Simulation summary

Within hybrid DFT (HSE06), lithium hexahydroxyplatinate (Li$_2$Pt(OH)$_6$) (space group P-3) is found to have a theoretical band-gap energy of 4.53 eV. GeC$_4$F$_3$ (space group P1) was studied in hybrid DFT (HSE06), where its theoretical band-gap energy equals 0.00 eV. K$_4$PdP$_2$S$_8$ (space group P-1) was studied in G0W0 with spin-orbit coupling, where its theoretical band-gap energy equals 3.51 eV. Within DFT (r2SCAN), tricalcium divanadate (Ca$_3$V$_2$O$_8$) (space group R-3m) is found to have a theoretical band-gap energy of 3.87 eV. When Ca3V2O8 (R3c) is measured, the optical gap is 3.5 eV (fundamental absorption boundary, optical absorption). rubidium germanium trichloride (RbGeCl$_3$) (space group R3c) was studied in hybrid DFT (HSE06), where its theoretical band-gap energy equals 2.70 eV. In experiments on RbGeCl3 (P21/m), the optical gap is 3.9 eV (powder, UV-visible absorption edge). Within r2SCAN+rVV10, Rb$_2$AuICl$_3$ (space group Cmmm) is found to have a theoretical band-gap energy of 0.33 eV. La(SeO4)Br (space group Pc) was studied in hybrid DFT (HSE06), where its theoretical band-gap energy equals 4.15 eV. full-Heusler Co$_2$TiSn was studied in hybrid DFT (HSE06), where its theoretical band-gap energy equals 0.00 eV. Within hybrid DFT (HSE06), barium titanium trisulfide (BaTiS$_3$) (space group P2$_1$) is found to have a theoretical band-gap energy of 0.72 eV. In experiments on BaTiS3 (hexagonal, P63cm), the band gap is 0.3 eV (approximate value). HgInF$_5$ (mercury indium fluoride) (space group Pmmm) was studied in hybrid DFT (HSE06), where its theoretical band-gap energy equals 3.00 eV. Ca$_2$YI$_6$ (calcium yttrium iodide) (space group P2/m) was studied in r2SCAN+rVV10, where its theoretical band-gap energy equals 0.63 eV. CaBe2B2N4 (space group P4/m) was studied in DFT-PBE, where its theoretical band-gap energy equals 2.43 eV. Within hybrid DFT (HSE06), F6InSc (space group No. 74) is found to have a theoretical band-gap energy of 8.06 eV. Within DFT (r2SCAN), K$_2$VH$_7$ (potassium vanadium hydride) (space group P3m1) (non-spin-polarized) is found to have a theoretical band-gap energy of 2.57 eV. PbVO$_3$Cl (space group Pnma) was studied in r2SCAN+rVV10, where its theoretical band-gap energy equals 2.29 eV. Experiment gives PbVO3Cl (Pnma) a band gap of 2.25 eV (powder, diffuse reflectance). Within HSEsol, silver bismuth diselenide (AgBiSe$_2$) (space group P-3m1) is found to have a theoretical band-gap energy of 0.78 eV. Within DD-r2SCANH with spin-orbit coupling, chalcopyrite copper thiogallate is found to have a theoretical band-gap energy of 2.23 eV. As measured, it has a band gap of 2.5 eV (77 K, direct, A transition, E parallel c, wavelength derivative reflectivity). Within hybrid DFT (HSE06), 2H-WSeS (space group P63mc) is found to have a theoretical band-gap energy of 1.49 eV. As measured, WSeS (P3m1) has an optical gap of 1.84 eV (film, 1 layer, photoluminescence band centre). Within DFT (r2SCAN), BaCd2 (space group Fd-3m) is found to have a theoretical band-gap energy of 0.00 eV. Cs$_2$YbCl$_4$ (cesium ytterbium chloride) (space group I4/mmm) was studied in hybrid DFT (HSE06), where its theoretical band-gap energy equals 2.83 eV. Within r2SCAN+D3, elemental iodine (I) (space group P-1) is found to have a theoretical band-gap energy of 0.00 eV. As measured, I (phase not stated) has a band gap of 1.3 eV (approximate). Within DFT (r2SCAN), Ca$_2$Ir$_3$Ga intermetallic (space group P6$_3$/mmc) is found to have a theoretical band-gap energy of 0.00 eV. Sr$_3$CaO$_4$ (strontium calcium oxide) (space group Pm-3m) was studied in hybrid DFT (HSE06), where its theoretical band-gap energy equals 4.86 eV. Tl$_2$FePd$_3$S$_6$ (thallium iron palladium sulfide) (space group P-3m1) was studied in DFT (r2SCAN), where its theoretical band-gap energy equals 0.58 eV.